DFT results

rigid-ion Morse (force field) run on ZnSiO3 (zinc metasilicate) (No. 155), +2% biaxial strain in the (0001) plane, other dimensions held finished: strain energy = 11.01 meV atom⁻¹, average of the two in-plane principal stresses (tension taken as positive) = 9.272 GPa
DFT (PBE) run on Hf4Ni3As8 (P-4m2) finished: formation energy from the elements = -0.67 eV atom⁻¹
DFT (PBEsol) run on GeBi2Te4 (I-4m2) finished: average volume per atom = 32.4 A^3/atom; vs measured: GeBi2Te4 (R-3m): volume 29.61 Å³/atom (diffraction)
r2SCAN meta-GGA run on TlF (thallium(I) fluoride) (No. 225) finished: average electron effective mass = 0.27 m_0
DFT (PBEsol) run on zinc-blende boron phosphide (No. 216) finished: orientationally averaged effective hole mass (harmonic average) = 0.276 m_0
DFT (PBE) run on Au2 Ti1 (No. 139), +1.6% biaxial strain in the (001) plane (remark: without LO-TO splitting) finished: top zone-centre optical mode = 192 cm^-1
rev-vdW-DF2 run on PbO (Pmn21), +0.8% biaxial strain in the (010) plane finished: calculated minimum direct energy gap = 1.839 eV; vs measured: unstrained PbO (P4/nmm): smallest direct gap 2.84 eV (300 K, optical absorption)
r2SCAN meta-GGA run on Co2InSb (P21), +1.5% uniaxial strain along [001], other dimensions held (remark: doubtful: the average over energy may be far from the value at the Fermi level itself, and can even change the other way) finished: density of states N(E) averaged over approximately E_F ± 0.2 eV = 0.576 states/eV per atom
SevenNet-0 (machine-learned potential) run on B4 Nb2 Sc1 V1 (No. 1), P1 order with 59% unlike pairs finished: K_0 = 204 GPa
DFT (PBE) run on YZnSi (P-62m) finished: density of states N(E) averaged over approximately E_F ± 0.2 eV = 0.639 states/eV per atom
DFT (PBE) run on Pb4Sn2Ta2O13 (Imm2) finished: orientationally averaged effective hole mass (harmonic average) = 1.212 m_0
DFT (PBE) run on LaGaO3 (lanthanum gallate) (No. 74), -1.5% uniaxial strain along [001] finished: orientationally averaged effective hole mass (harmonic average) = 1.488 m_0, strain energy = 2.159 meV atom⁻¹, uniaxial stress (+ tensile, − compressive) = -3.627 GPa
DFT (PBEsol) run on Hf3 N8 Nb5 (No. 42) finished: longest N–neighbour distance in the first coordination sphere = 2.235 Å
r2SCAN meta-GGA run on cubic STO (No. 221), +2% uniaxial strain along [001], other dimensions held finished: average electron effective mass = 0.62 m_0; vs measured: SrTiO3 (Pm-3m): electron mass 1.8 mₑ (roughly, a density-of-states mass, at light doping, below 9 K, from the electronic specific heat, on Nb-doped single crystals)
DFT-LDA run on Ag1 Li3 (No. 194) (remark: doubtful) finished: density of states N(E) averaged over approximately E_F ± 0.2 eV = 0.388 states/eV per atom
MACE-MPA-0 (machine-learned potential) run on Nb1 P2 Ta1 (No. 44), +1% uniaxial strain along [010] (remark: without LO-TO splitting) finished: top zone-centre optical mode = 306 cm^-1